Calculations on Al15Zn16BiO16N16 (space group Cm, monoclinic) with r2SCANh yield a formation energy of -1.6 eV per atom.
With r²SCAN, we obtain for AlGaLa (space group I4_1md, tetragonal) a formation energy of -0.7 eV per atom.
Calculations on a (131)-oriented surface of Ta2Ti4C5 (space group C2/m, monoclinic) with r²SCAN yield a r2SCAN-calculated energy of nondissociative adsorption of H2O of -0.79 eV.
Calculations on Ag2SbSe3 (space group Pnma, orthorhombic) with RPBE (remark: relaxed again to a c axis 9% longer than its try's) yield an E_ads(H) from RPBE of -0.03 eV.
With r²SCAN, we obtain for MgBi4O8 (space group P-1, triclinic) a crystallographic density Dx of 7.99 g/cm³ and an atomization energy per atom of 3.93 eV per atom.
With HSE, we obtain for Sn2Sb2Se5 (space group P-3m1, trigonal) a theoretical energy gap of 0.4 eV.
Calculations on BiTeO3I (space group P2_1/c, monoclinic) with HSE yield a theoretical Eg^dir of 3.38 eV.
Calculations on CrAlCa2O5 (space group Ima2, orthorhombic) with HSE yield a theoretical Eg^dir of 4.51 eV.
Calculations on a neutral In-site vacancy in defect chalcopyrite zinc indium selenide with r2SCAN+rVV10 yield a change in net magnetic moment per vacancy of 1 μ_B.
Calculations on Ti2In2O7 (space group C2/m, monoclinic) with DD-RSH-CAM with spin-orbit coupling yield a theoretical energy gap of 6.1 eV.
With r2SCAN+rVV10, we obtain for Co5Ti4Mg (space group R-3m, rhombohedral) a G of 93 GPa and an elastic modulus (E) of 232 GPa.
Calculations on Pr15LaI16O80 (space group C2, monoclinic) with r²SCAN (remark: 4f moments left out) yield a magnetization M of 0.0 μ_B/atom.
With r²SCAN, we obtain for Zn3Rh4Ta (space group P4/mmm, tetragonal) a G of 91 GPa and an elastic modulus (E) of 239 GPa.
With r²SCAN, we obtain for SnSrBa3O6 (space group R-3c, rhombohedral) a formation energy of -2.7 eV per atom.
Calculations on Ti6Mn2Sr7BaO24 (space group Amm2, orthorhombic) with r2SCAN+U yield a G of 118 GPa and an elastic modulus (E) of 291 GPa.
Calculations on Sc3Zn (space group Pm-3m) with r²SCAN (remark: the magnetic order is undecided) yield a maximum magnetic moment on an individual atom of 0.26 μ_B, a magnetisation μ0M of 0.14 T, a magnitude of the spin polarization at the Fermi level of 70 % and a min(E_non-FM) − EFM of 0.0 meV per magnetic atom.
With r2SCAN+rVV10, we obtain for alpha-HC(NH2)2SnI3 (space group Amm2) a volume of 21 A^3/atom. Measurements on it find a volume of 21.13 Å³/atom (340 K, diffraction).
With the study of a defect (r2SCAN, against HSE06's band edges), we obtain for interstitial Fe in ZrO2 (zirconium(IV) oxide) (space group Pca2_1, orthorhombic) a ΔEf of the defect at midgap under optimal growth conditions for its formation of 2.90 eV and a ΔEf of the interstitial (EF at mid-gap, μ of the pure element) of 2.90 eV.
Calculations on CdMgGe2P4 (space group I-4, tetragonal) with QSGW with the vertex yield a vertex-corrected QSGW band gap of 2.40 eV and a smallest direct gap in vertex-corrected quasiparticle self-consistent GW of 2.43 eV.
Calculations on the (001) surface of Nb2Se (space group C2/m) (slab: large) with r²SCAN yield a r²SCAN ΔE_ads(H) of -0.30 eV.
Calculations on ZnCdLi2P2 (space group R3m, rhombohedral) with the study of doping limits (r2SCAN, against HSE06's band edges) yield an n-type pinning energy below the CBM of 0.86 eV, a Fermi-level limit for hole doping, measured upward from the top of the valence band of -0.16 eV and a doping limit (lesser of n-type and p-type) of -0.16 eV.
Calculations on Hf8Cr8CuAg7S32 (space group Fmm2, orthorhombic) (gap: HSE06, wavelength: 589, thickness: 500) with r²SCAN yield a theoretical Kane energy parameter of the lowest vertical band-to-band transition of 0.62 eV.
Calculations on a (116)-oriented surface of In7Ir2La (space group I4/mmm, tetragonal) with r²SCAN yield a surface energy σ of 0.9 J/m2.
With r2SCAN0, we obtain for Y8Sc7SbO24 (space group P1) (no spin) a theoretical energy gap of 4.8 eV.
Calculations on Bi3Sn3Cu2La10 (space group P-62m, hexagonal) with r2SCAN+rVV10 yield a crystallographic density Dx of 7.45 g/cm³, an E_hull (compound itself excluded from the hull) of 22 meV atom⁻¹, an atomization energy per atom of 4.64 eV per atom and a N(EF) of 0.60 per eV per atom.
With r²SCAN, we obtain for Gd3InO (space group Pm-3m) a formation energy of -1.5 eV per atom.
Calculations on GaPO4 (gallium(III) phosphate) (space group C222_1, orthorhombic) with r²SCAN yield a G of 25 GPa and an elastic modulus (E) of 53 GPa.
Calculations on B2 YAu (space group Pm-3m) with r²SCAN yield a formation energy of -0.9 eV per atom.
Calculations on Ru2ThP2 (space group Pnma, orthorhombic) with r²SCAN yield a volume of 16 A^3/atom.
With r²SCAN, we obtain for K2PuO4 (space group I4/mmm) a volume of 17 A^3/atom.
Calculations on the (001) surface of MgNiIr (space group Imma) with r2SCAN+rVV10 yield an electron work function of 4.2 eV.
Calculations on GaAl3As4 (space group P-43m) with HSE06 with spin-orbit coupling where it matters, at 300 K yield a hole density-of-states effective mass (HSE06) of 0.85 m0.